DFT results

NaLiTi2O4 (space group C2/m); PET-OMat-S (machine-learned potential); atomic volume 10.1 Å³ per atom
Ta₂NbC₃ (space group P3̄m1), (101̄0) surface, 10.9 Å thick film; GGA-PBEsol; mean nearest-neighbour (NN) spacing 2.114 Å; distance between the top and bottom atomic planes of the slab 9.676 Å; shortest interatomic distance 2.011 Å
HfTiO₄ (hafnium titanate) (space group P2₁/c); MACE-MPA-0 (machine-learned potential); atomic volume 11.7 Å³ per atom
Ga₂TeSe (space group R3m), 2D slab, 1-layer; PBE+D3(BJ) (remark: doubtful); E_vac − E_CBM 4.16 eV
AgCu5Sn2 (space group Amm2); GGA-PBEsol; a-axis length 4.317 Å; cell parameter along the b axis 5.633 Å; unit cell dimension c 9.625 Å
NiSi₂ (nickel disilicide) (space group Fm3̄m), (110) surface, 5.8 Å thick film; GGA-PBEsol (remark: doubtful: it includes the strain energy of another functional's geometry); surface energy γ 1.56 J/m²
L12 HfIr₃; r2SCAN meta-GGA; a-axis length 3.943 Å; vs experimental value: a = 3.926 Å (diffraction)
scheelite-type silver perrhenate, (001) surface, 11.6 Å thick film; GGA-PBEsol; E_vac − E_CBM 5.26 eV
zinc-blende GeC (space group F-43m); GGA-PBE; static dielectric constant ε0 11.2
BN (boron nitride) (space group P6̄m2); WC; theoretical minimum vertical band gap 4.369 eV; vs experimental value: BN (hexagonal (h-BN), P63/mmc): smallest direct gap 6.4 eV (film, 300 K, photocurrent spectroscopy)
Ga₂NP (space group P3m1); r2SCAN+SOC; near-Fermi-level density of states (DOS, window half-width ≈ 0.4 eV) 0.061 states/eV per atom
SnBiSbTe₄ (space group R3m), 2D slab, thickness of 2 layers; optB88-vdW (remark: doubtful); ionisation energy 5.01 eV
low cristobalite (silica), (001) surface, 7.1 Å thick film; GGA-PBE; mean nearest-neighbour (NN) spacing 1.589 Å; distance between the top and bottom atomic planes of the slab 6.268 Å; shortest interatomic distance 1.524 Å
CdIn (space group Cmmm), (010) surface, 11.8 Å film; GGA-PBEsol; WF 4.07 eV
ScIn₂AlN₄ (space group Cm), (010) surface, 8.5 Å thick film; GGA-PBE; ionisation energy 4.79 eV
Ni3In2Sb2 (space group C2/m), (001) surface, 5.1 Å film; GGA-PBE; WF 4.28 eV
wurtzite aluminum phosphide, (112̄0) surface, 11.7 Å thick film; HSE06@PBE; theoretical minimum vertical band gap 2.617 eV; vs experimental value: bulk AlP (cubic, F-43m): smallest direct gap 3.6 eV (4.2 K, at Γ point)
ZnNi₂O₄ spinel; DFT-LDA; near-Fermi-level density of states (DOS, window half-width ≈ 0.4 eV) 0.618 states/eV per atom; near-EF spin polarization 59.43 %; largest single-site spin moment (m_max) 0.655 μ_B
ScInN₂ (space group R3̄m); GGA-PBE; theoretical E_gap 1.89 eV
ZrTiSe2Te2, sheet; r2SCAN meta-GGA (remark: doubtful); E_vac − E_CBM 5.03 eV
GaAlNP (space group P3m1); GGA-PBEsol (remark: without LO-TO splitting); highest optical phonon frequency at Γ 664 cm⁻¹
AlP₃O₉ (aluminum metaphosphate) (space group Cc); PBE+D3; CBM effective mass 0.80 m₀
CoIr₃ (space group Imm2); MACE-MPA-0 (machine-learned potential); atomic volume 13.7 Å³ per atom
ferroelectric lithium tantalate; r2SCAN meta-GGA; atomic volume 10.5 Å³ per atom; vs experimental value: volume 10.57 Å³/atom (293 K, diffraction)
Si3Ge (space group Imm2), (010) surface, 6.4 Å film, hydrogen-capped; DFT-LDA (remark: doubtful: it includes the strain energy of another functional's geometry); surface energy γ relative to the bulk crystal and gas-phase H₂ 0.089 J/m²
hexagonal lanthanum oxide, (0001) surface, 18.1 Å thick film; HSE06@PBE; theoretical minimum vertical band gap 5.883 eV; vs experimental value: La2O3 (C-form, Ia-3): optical gap 5.6 eV (film, onset of strong absorption, UV absorption edge)
NaLiNb₂O₆ (space group R3), neutral Li_Na center, 40-atom host supercell, chemical potentials taken from the elemental phases; MACE-MPA-0 (machine-learned potential); energy of formation -0.23 eV
In₅AlP₄As₂ (space group P3m1), neutral Al_In center (site 4 of 5), 36-atom host supercell, chemical potentials taken from the elemental phases; DFT-LDA (remark: doubtful: it includes the strain energy of another functional's geometry); energy of formation -0.62 eV
NbW₃S₈ (space group Pmm2), Te_S center (site 3 of 4), 1-in-16 replacement; PBE+D3(BJ); a-axis length 3.195 Å; cell parameter along the b axis 12.32 Å; unit cell dimension c 5.548 Å; ⟨dNN⟩ (dopant site, 3-fold coordination) 2.743 Å; ΔV/V (per-atom volumes) 3.251 %
TiMoN2 (space group P-6), Hf substituting for Ti (site 1 of 3), 16.7% Hf; r2SCAN meta-GGA; near-Fermi-level density of states (DOS, window half-width ≈ 0.4 eV) 0.170 states/eV per atom
LaSi2NbO8 (space group I-4m2), (100) surface, 10.3 Å film; GGA-PBE; theoretical E_gap 2.55 eV
WReS₃Te (space group P2₁/m); GGA-PBEsol; near-Fermi-level density of states (DOS, window half-width ≈ 0.4 eV) 0.377 states/eV per atom